RbK2Cu3As2 (R-3m)
functional: DFT (PBEsol)
formation energy per atom: -0.27 eV atom⁻¹

rhombohedral carbon dioxide (CO2) (R-3m, No. 166), at p = 1 GPa
functional: HSE06+D3
onset energy of strong light absorption (abs. coeff. 10/μm): 9.917 eV
reflectance (589 nm): 3.749 %
n(589 nm): 1.480
Im(ñ) at 589 nm: 0.000
n(193 nm): 1.604
Im(ñ) at 193 nm: 0.000
lab value: CO2 (cubic) at ambient pressure: refractive index = 1.4 (at 589 nm, solid CO2)

triclinic C14H8Hg2I4S6 (P-1, No. 2), +0.75% equibiaxial strain in (001)
functional: HSE06+D3
lattice parameter along the a axis: 8.187 angstrom
lattice constant b: 8.412 angstrom
lattice parameter c: 10.48 angstrom
D_calc: 3.262 g/cm3
mean NN distance: 1.533 angstrom
shortest Hg–neighbor distance in the first coordination shell: 2.539 angstrom
lab value: C14H8Hg2I4S6 (P-1): a = 7.863, b = 8.193, c = 10.465 Å (single crystal, 100 K, single-crystal X-ray diffraction, on the paper's own axes)

Cu3Tl2SeS (R3m)
functional: MACE-MPA-0 (machine-learned potential)
bulk modulus B_0: 23 GPa

CsK2AsO4 (I-42m), -0.5% uniaxial strain along [110]
functional: HSE06 hybrid DFT
mean transverse strain ε_trans: 0.253 %

hexagonal Mg6MnAs2 (P-62m, No. 189), P-62m site ordering, fraction of unlike pairs = 50%
functional: r2SCAN meta-GGA
cell volume per atom: 20.1 Å^3/atom

ScO2 (C2/m)
functional: r2SCAN+rVV10
formation energy per atom: -3.23 eV atom⁻¹

hexagonal Sc6RuSe2 (P-62m, No. 189)
functional: SevenNet-0 (machine-learned potential)
G_Hill: 23.46 GPa
isotropic Young's modulus in the Voigt–Reuss–Hill (VRH) scheme: 64.20 GPa
single-crystal elastic constant C11: 106.1 GPa
single-crystal elastic constant C12: 67.80 GPa
single-crystal elastic constant C13: 62.71 GPa
single-crystal elastic constant C33: 136.7 GPa